Calculated properties

[DFT (r2SCAN)] Ba3P6O6N8 (space group P-3), (21-30) surface: surface energy per unit area = 1.1 J/m²
[DFT (r2SCAN)] CaN3Ti2 (space group No. 164): G = 166 GPa, Young modulus = 398 GPa
[PBE0] RaBaDy4O8 (space group Pmc21) (remark: 4f levels left out): theoretical direct band gap = 5.55 eV, theoretical band gap with SOC = 5.50 eV
[DFT (r2SCAN)] BeNZr3 (space group No. 63): r2SCAN electron-phonon resistivity at 300 K in the lowest-resistivity direction, including any SOC correction = 37.94 μΩ·cm
[Boltzmann equation in r2SCAN, with Ba's mass set to 300] Ba2F2Se3Sn (space group No. 62), temperature: 300, mass of: Ba, mass: 300.0: share of κ_lat due to interband phonon tunnelling at 300 K (r2SCAN, Boltzmann equation, mass substitution on one element) = 10.83 %, relative weight of four-phonon processes in the scattering of heat-conducting phonons at 300 K after changing the mass of one atomic species (r2SCAN Boltzmann transport) = 6.5 %, phonon mean free path at 50% cumulative lattice thermal conductivity at 300 K (BTE, r2SCAN, one element's mass changed) = 20.7 nm, lattice thermal conductivity along the a axis at 300 K from the Boltzmann transport equation in r2SCAN with the atomic mass of one element changed = 1.57 W/mK, b-axis lattice thermal conductivity at 300 K (BTE, r2SCAN) with the atomic mass of one element changed = 1.21 W/mK, phonon thermal conductivity in the c direction at 300 K from the BTE with r2SCAN force constants and one element assigned a different mass = 1.19 W/mK
[DFT (r2SCAN)] Li2Pt (space group No. 191): volume = 13 Å³ per atom; vs experiment: volume 13.46 Å³/atom (diffraction)
[hybrid DFT (HSE06)] yttrium diselenide (space group No. 71): theoretical direct band gap = 1.58 eV, theoretical band gap with SOC = 1.00 eV
[G₀W₀@PBEsol] ZrFe3 (space group P63/mmc): G0W0/PBEsol hot-electron lifetime at 2 eV = 3.8 fs, electron inelastic mean free path at 2 eV (G0W0 on top of PBEsol) = 0.5 nm, electron inelastic mean free path at 5 eV (G0W0 on top of PBEsol) = 0.4 nm, inelastic lifetime τ of 2 eV holes from PBEsol-based G0W0 = 3.5 fs, inelastic mean free path λ_h for holes at 2 eV from one-shot GW with a PBEsol starting point = 0.4 nm, IMFP of majority-spin electrons relative to minority-spin electrons at 2 eV (single-shot GW, PBEsol orbitals) = 4.0
[DFT (r2SCAN)] KTlO2 (space group P63/mmc): bulk elastic modulus = 85 GPa
[DFT (r2SCAN)] HfMn2Ga5 (space group I4/mmm) (remark: the magnetic order is undecided): highest magnetic moment on any atom = 3.24 μB, volume magnetization μ_0M = 0.58 T, unsigned degree of spin polarisation at E_F = 23 %, E(lowest non-FM order) − E(FM) = 2 meV per magnetic atom
[DFT (r2SCAN)] 6H-perovskite Ba3LiO9Os2, (10-10) surface plane: surface energy per unit area = 0.6 J/m²
[DFT (r2SCAN)] Ba2HfO6Ti (space group No. 99): volume = 14 Å³ per atom
[DFT (r2SCAN)] δ1-lithium zinc orthophosphate, (100) surface plane: surface energy per unit area = 0.7 J/m²
[r2SCAN+rVV10] ZrAl2Ge (space group I4/mmm): G = 74 GPa, Young modulus = 182 GPa
[r2SCAN+rVV10] CeCuRbSe3 (space group No. 63): net spin moment = 0.0 μB/atom
[DFT (r2SCAN)] cubic barium metastannate: splitting between the lowest and next conduction bands at the conduction band minimum = 3.98 eV, smallest energy separation to the next band among states near the valence band maximum = 0.00 eV, minimum eigenvalue of the hole effective-mass tensor = 1.94 m₀, largest principal effective mass of holes = 1.94 m₀, magnitude of the exchange splitting of the valence band edge = 0.00 eV, energy separation to the next band at the valence band maximum = 0.00 eV
[hybrid DFT (HSE06)] CoPd2F9 (space group P321): theoretical band gap = 0.0 eV
[r2SCAN+rVV10] In2Mg2S5 (space group No. 164): lattice thermal conductivity along the most conductive direction at 300 K (BTE, r2SCAN) = 7.90 W/mK
[r2SCAN, with independent particles] CrB-type YSi (space group Cmcm): k (film, λ = 193 nm) = 2.41, thin-film refractive index (n) at λ = 193 nm = 1.57
[r2SCAN+DMFT at 600 K with J = 1.05 eV and a fixed double counting, paramagnetic, from the conductivity under 0.5 eV] TaMn3 (space group Fm-3m), j: 1.05, double counting: fixed, bands: r2scan, kelvin: 600, wavelength: 5000: effective plasma frequency ω_p from the DMFT optical spectral weight below 0.5 eV = 4.36 eV
[DFT (r2SCAN)] TaMo (space group Cmmm), (111) surface: surface energy per unit area = 2.9 J/m²
[PET-MAD, in a cluster expansion on structures that the potential relaxed and DFT didn't] AsSc2Te (space group No. 194), pair: As Te (remark: or higher): temperature at which the structure becomes fully disordered in a cluster expansion trained on machine-learning potential energies = 4000 K
[Boltzmann equation in r2SCAN] BiClMnS2 (space group No. 62) (remark: without scattering by spins): anisotropy factor κ_lat(max)/κ_lat(min) at T = 300 K from the BTE with the r2SCAN meta-GGA = 2.21, 300 K lattice thermal conductivity (LTC) in the lowest-κ direction from r2SCAN Boltzmann transport calculations = 0.92 W/mK, average κ_L (r2SCAN, 300 K) = 1.39 W/mK
[DFT (r2SCAN)] ordered W0.5Mo0.5 (space group No. 65), (131) surface plane: workfunction = 4.2 eV
[r2SCAN+rVV10] AuTh3 (space group No. 63), (041) surface plane: surface energy per unit area = 1.4 J/m²
[OFR2] beta-cobalt metal: density = 9.31 g/cm3, N(E_F) = 1.06 per eV per atom; vs experiment: density 8.8 g/cm³ (fcc, 298 K)
[DFT (r2SCAN)] HfTe5 (space group Cmcm): volume = 35 Å³ per atom; vs experiment: volume 32.95 Å³/atom (diffraction)
[HSE06, on the structure from r2SCAN+U] BaGdKMo3O12 (space group No. 5): high-frequency dielectric constant = 3.40
[HSEsol] AgAsIn2S2 (space group No. 119): heat of formation = -0.5 eV per atom
[r2SCAN+U] MgO5V2 (space group No. 63): frequency of the softest optical mode at the Brillouin-zone center = 99 1/cm
[r2SCAN+U] rutile-type manganous fluoride, (110) surface plane: surface energy per unit area = 0.6 J/m²
[r2SCAN+rVV10] CdHg2S4Zn (space group No. 121): density = 6.19 g/cm3, energy above the lowest-energy combination of other phases = 29 meV atom⁻¹, cohesive energy E_c = 2.63 eV per atom